crystal, space group, system, theory, remark, result, experiment
rhombohedral Hf3 In2, R-3m, at p = 2 GPa, AM05, -, density of electronic states g(E) within roughly 0.2 eV on either side of the Fermi level 0.939 states/eV per atom, -
monoclinic ordered LaSi0.25Ge0.75, Cm, -, HSE06, -, atomic volume 26.6 Å³/atom, -
PrRhSi, P4/nmm, -, HISS, -, density of electronic states g(E) within roughly 0.2 eV on either side of the Fermi level 0.402 states/eV per atom; spin polarization near the Fermi level 63.55 %; largest on-site spin moment 2.095 Bohr magnetons, -
orthorhombic Mg2 Pb3 S2 Se3, Imm2, "uniaxial [100] strain of +1.5%, laterally clamped", r2SCAN, -, calculated smallest direct gap 1.264 eV, -
K2InGaTe4, I-4, I-4 order with 33% unlike pairs, PET-MAD-S 1.6 (machine-learned potential), -, atomic volume 39.0 Å³/atom, -
hexagonal Au1 Pb1 Y1, P63/mmc, -, r2SCAN, -, density of electronic states g(E) within roughly 0.2 eV on either side of the Fermi level 0.504 states/eV per atom, -
Fe6RuGe, P4/mmm, -, PET-OMat-S (machine-learned potential), without LO-TO splitting, highest Γ-point phonon frequency 285 cm^-1, -
tetragonal As2 Nb1 Pb2 Ti1, P4mm, -, r2SCAN, -, ρ 9.097 g/cm^3; avg. NN distance rNN 2.691 Å; unit cell dimension a 3.957 Å; c-axis lattice parameter 8.220 Å; average of the 8 shortest interatomic distances from the Pb site 2.953 Å, -
MnTiSb2, P-3m1, spins 120° spiral, r2SCAN, doubtful, relative total energy (ferromagnetic start = 0) 117.5 meV per Mn atom, -
triclinic CH7F5N6O2S, P-1, -, rVV10, doubtful, hole effective mass mh* harmonically averaged over directions 7.604 m₀, -
Ru2CoNiAl4, P4/mmm, -, PBEsol, -, density of electronic states g(E) within roughly 0.2 eV on either side of the Fermi level 0.506 states/eV per atom, -
monoclinic Al2 O7 W2, C2/m, -, HSE03, -, atomic volume 10.9 Å³/atom, -
Mn2CoGe, P4/mmm, -3% biaxial strain in the (001) plane, PBEsol, -, energy difference ΔE with respect to the unstrained lattice 18.76 meV atom⁻¹; average in-plane stress (tensile positive) -8.276 GPa, -
tetragonal Co1 Mn2 Pd1, P4/mmm, -, PET-OMat-S (machine-learned potential), -, bulk elastic modulus 152 GPa, -
monoclinic As1 F1 O1, P21, under biaxial strain of +0.5% in the (010) plane, HSE12, -, calculated VBM–CBM gap 5.47 eV, -
tetragonal Al5 Ir1 Ni3 Pt1, P4mm, "+2.4% biaxial strain in (001), no Poisson relaxation", r2SCAN, -, density of electronic states g(E) within roughly 0.2 eV on either side of the Fermi level 0.347 states/eV per atom; energy difference ΔE with respect to the unstrained lattice 17.73 meV atom⁻¹; average in-plane stress (tensile positive) 8.985 GPa, -
cubic CmO2, Fm-3m, under biaxial strain of -0.5% in the (111) plane, PBEsol, doubtful, density of electronic states g(E) within roughly 0.2 eV on either side of the Fermi level 0.692 states/eV per atom; ⟨vF⟩ 1.905 10⁵ m/s; spin polarization near the Fermi level 100 %, -
tetragonal Ge3 P4 Pd1, I-42m, lattice fixed to that of PdSi3P4, optB86b-vdW, doubtful: the gap is so narrow that the bands may be crossed or inverted, calculated VBM–CBM gap 0.05 eV, -
orthorhombic As2 Ir1 Mn1 Sr1, F222, -1.6% uniaxial strain parallel to [001], PBEsol+DMFT, -, largest local d moment surviving at long times in the paramagnet 2.379 Bohr magnetons; highest instantaneous on-site magnetic moment of the d electrons 2.877 Bohr magnetons, -
V5S4Se6, P3m1, -3.6% uniaxial strain along [1-100], rev-vdW-DF2, -, "density of electronic states g(E) within roughly 0.4 eV on either side of the Fermi level 0.652 states/eV per atom; energy difference ΔE with respect to the unstrained lattice 11.31 meV atom⁻¹; σ (uniaxial, tension positive) -5.494 GPa", -
tetragonal Br1 Ca2 Cr1 O3, P4/nmm, -, r2SCAN+D3(BJ), not the ground state, bulk elastic modulus 59 GPa, -
cubic As1 Er1 Pd1, F-43m, -, PBEsol+SOC, -, density of electronic states g(E) within roughly 0.2 eV on either side of the Fermi level 2.475 states/eV per atom; largest on-site spin moment 2.492 Bohr magnetons; highest atom-resolved orbital moment mL in absolute value 3.351 Bohr magnetons, -
monoclinic Pb8 S5 Se1 Te2, P2/m, -, HSE06, -, calculated VBM–CBM gap 0.63 eV, -
orthorhombic B1 Bi1 Cu2 Se4, Ama2, -, PET-OMat-S (machine-learned potential), -, bulk elastic modulus 52 GPa, -
tetragonal Mn3 Ta1 Zr2, P4/mmm, +0.8% uniaxial strain parallel to [001], PBEsol, -, atomic volume 15.0 Å³/atom, -
monoclinic Pt1 Te4 Ti1, P2/m, at p = 6 GPa, PBEsol+DMFT, -, largest local d moment surviving at long times in the paramagnet 0.281 Bohr magnetons; highest instantaneous on-site magnetic moment of the d electrons 1.575 Bohr magnetons; m*/m_band 1.210, -
rhombohedral ordered Sc0.25Al0.75N, R3m, under biaxial strain of -1.5% in the (11-20) plane, PBEsol, -, electron band mass 0.92 m₀, -
triclinic Al1 Ga1 Mg1 S1 Se2 Te1, P1, P1 atomic arrangement with 50% mixed pairs, PBEsol, -, total energy minus that of the P1 configuration in which 100% of pairs are unlike 7.662 meV atom⁻¹, -
monoclinic Ge1 N8 Si4 Sn1, Pm, +1% uniaxial strain parallel to [100], HSE06@PBE, -, calculated VBM–CBM gap 4.25 eV, -
monoclinic Co2 Cu2 Pd1, C2/m, spin-parallel state, LDA, -, magnetic moment 0.69 μB per atom, -
monoclinic O6 Pd2 Se1 Te1, Cm, -1% uniaxial strain parallel to [010], GW (G0W0 from HSE06), -, calculated smallest direct gap 2.990 eV, -
monoclinic Li1 O8 Sb3, C2/m, -, SevenNet-0 (machine-learned potential), -, atomic volume 14.6 Å³/atom, Li1 O8 Sb3 (P21/c): volume = 11.20 Å³/atom (diffraction)